Simulation summary

diaboleite (H₄Pb₂CuO₄Cl₂), neutral point defect V_O, 26-atom supercell by PBE+U (remark: doubtful) => calculated widest gap near the Fermi level 1.618 eV, calculated gap between filled and empty levels 1.618 eV
CuRbO in I4/mmm, point defect N_O, x_N = 25% by PBE0 (remark: doubtful) => calculated widest gap near the Fermi level 2.634 eV
Zn2SeTe in P2, Br substituting for Se (site 1 of 2), 1 in 6 by PBEsol+D3 => calculated widest gap near the Fermi level 0.652 eV, calculated gap between filled and empty levels 0.000 eV [expt.: undoped ZnSe0.5Te0.5 (alloy, F-43m): band gap 2.3 eV]
MnAl2O4 spinel in Fd-3m by PBE => calculated widest gap near the Fermi level 2.322 eV, calculated gap between filled and empty levels 2.322 eV
HgCu₂Br₄ in I4̄2m, point defect Cd_Hg, on 1 of 5 sublattice sites by r2SCAN (remark: doubtful) => calculated widest gap near the Fermi level 0.887 eV
Li2PbGeSe4 in I-4 by PBEsol => calculated widest gap near the Fermi level 0.646 eV, calculated gap between filled and empty levels 0.646 eV
Zn₄HgCdTe₆ in P3m1, neutral point defect Zn_Te (site 5 of 6), 36-atom supercell by PBE0@PBE (remark: doubtful: the step to a band edge, which was taken from another method's bands, may not hold here) => calculated widest gap near the Fermi level 1.407 eV, calculated gap between filled and empty levels 1.407 eV
Al4PAs2Sb in P-42m by B3LYP => calculated widest gap near the Fermi level 1.955 eV, calculated gap between filled and empty levels 1.955 eV
AlGaN₂ in Pmc2₁ by RPBE => calculated widest gap near the Fermi level 2.996 eV, calculated gap between filled and empty levels 2.996 eV
In₂Sc₃N₅ in C2/m by HSE06 => calculated widest gap near the Fermi level 2.310 eV, calculated gap between filled and empty levels 2.310 eV
Pb₂SSe in R3̄m, neutral point defect Pbᵢ, 28-atom supercell by r2SCAN => calculated widest gap near the Fermi level 0.508 eV, calculated gap between filled and empty levels 0.508 eV [expt.: undoped PbS0.5Se0.5 (alloy, Fm-3m): band gap 0.33 eV (300 K)]
PbCl2 in Fm-3m by r2SCAN => calculated widest gap near the Fermi level 3.840 eV, calculated gap between filled and empty levels 3.840 eV [expt.: PbCl2 (Pnma): band gap 4.86 eV (probably a direct gap, at an unstated temperature, from optical spectra, on microcrystals embedded in NaCl)]
SnSeO₄ in Pnma, point defect Bi_Sn, on 1 of 4 sublattice sites by BLYP => calculated widest gap near the Fermi level 1.018 eV, calculated gap between filled and empty levels 0.000 eV
gallium(II) sulfide, point defect As_S in a sheet, with 5.56% arsenic and +1.2% equibiaxial strain in the sheet plane by PBE => calculated widest gap near the Fermi level 1.475 eV, calculated gap between filled and empty levels 0.164 eV
CdZnSSe in P3m1, Sb substituting for Se (next to 1 Cd and 3 Zn), 1 in 8 by LDA (remark: doubtful: the moment doesn't fit the electron count, so bands are partly filled on this k-mesh) => calculated widest gap near the Fermi level 0.337 eV, calculated gap between filled and empty levels 0.000 eV [expt.: Cd0.5Zn0.5S0.5Se0.5 (wurtzite, P63mc): band gap 2.45 eV (film, 300 K, optical transmission)]
NaSi₂N₃ in Cmc2₁, point defect Cd_Na, x_Cd = 25% by PBEsol+D3(BJ) => calculated widest gap near the Fermi level 2.226 eV, calculated gap between filled and empty levels 0.000 eV
R-Nb2O5 in C2/m, V substituting for Nb, 1 in 8 by optB88-vdW => calculated widest gap near the Fermi level 1.650 eV, calculated gap between filled and empty levels 1.650 eV [expt.: undoped Nb2O5 (phase not stated): band gap 3.4 eV (approximate)]
AlGa₅As₆ in P3m1, neutral point defect V_Ga (site 1 of 5), 48-atom supercell by PBEsol (remark: doubtful: the moment doesn't fit the electron count, so bands are partly filled on this k-mesh) => calculated widest gap near the Fermi level 0.309 eV, calculated gap between filled and empty levels 0.000 eV
HgNa₂O₂ in I4/mmm, neutral point defect Liᵢ, 25-atom supercell by PBEsol => calculated widest gap near the Fermi level 1.490 eV, calculated gap between filled and empty levels 0.000 eV
strontium tungstate in I4₁/amd by r2SCANh => calculated widest gap near the Fermi level 5.805 eV, calculated gap between filled and empty levels 5.805 eV
AlGa₂N₃ in Immm, point defect C_N (site 2 of 2), x_C = 16.7% by r2SCAN+D3(BJ) => calculated widest gap near the Fermi level 0.775 eV, calculated gap between filled and empty levels 0.000 eV [expt.: AlGa2N3 (alloy, P63mc): band gap 4.09 eV (film, photoluminescence peak)]
ZrSiC₂ in P3m1, point defect Sc_Zr (site 1 of 2), on 1 of 8 sublattice sites by PBE => calculated widest gap near the Fermi level 0.872 eV, calculated gap between filled and empty levels 0.000 eV
corundum-type rhodium(III) oxide by rev-vdW-DF2 => calculated widest gap near the Fermi level 0.611 eV, calculated gap between filled and empty levels 0.611 eV [expt.: band gap 1.4 eV (I)]
HZO in P4̄m2, point defect La_Hf, on 1 of 4 sublattice sites by LDA => calculated widest gap near the Fermi level 3.961 eV, calculated gap between filled and empty levels 0.000 eV